DFT results

formula & space group & experiment & theory & log-log slope of magnetic moment versus volume & bulk modulus [GPa] \\
\hline
CaIrO3 & R-3 & CaIrO3 (Cmcm): bulk modulus 181 GPa (single crystal, single-crystal compression to 8 GPa) & DFT-r2SCAN & 0.14 & 147 \\
rhombohedral Y$_{3}$Fe$_{2}$Ni$_{7}$ & R-3m & - & DFT-r2SCAN & 0.90 & 131 \\
orthorhombic Ca$_{2}$LaPd & Cmcm & - & DFT-r2SCAN & 0.51 & 26.4 \\
Ti5GaSi2 & I4/mcm & - & DFT-r2SCAN & 2.55 & 128 \\